[HSE06] Sr2RhGa (R3m), (11-20) surface, 4.3 Å film (remark: doubtful: it includes the strain energy of another functional's geometry): surface energy = 0.55 J/m2
[PBEsol] Al₂SiO₅ (Cmcm, no. 63): volume = 9.3 Å³/atom [experimental value: Al2SiO5 (P-1): volume 9.17 Å³/atom (298 K, diffraction)]
[SOGGA] TiVO4 (Pmc21): largest spin moment on one atom = 0.967 μB
[r²SCAN] Ca₂LaRh (Cmcm, no. 63): volume = 32.0 Å³/atom
[HSE06] Ca₂Pt₂GaSn₃ (0 1 0) surface (Cm, no. 8), thickness t = 8.7 Å (remark: doubtful: it includes the strain energy of another functional's geometry): surface energy = 0.90 J/m2
[r²SCAN] Ta₂NbRu₃ (P4/mmm, no. 123): volume = 15.9 Å³/atom
[SOGGA] Ir3Zn2 (R-3m), (10-11) surface, 7.1 Å film (remark: doubtful: it includes the strain energy of another functional's geometry): surface energy = 2.65 J/m2
[HSE03] Nb₃Mo₃AgAl (R3, no. 146), Nb_Mo⁰ center, 32-atom supercell: density of states within about 0.4 eV of the Fermi level = 0.904 states/eV per atom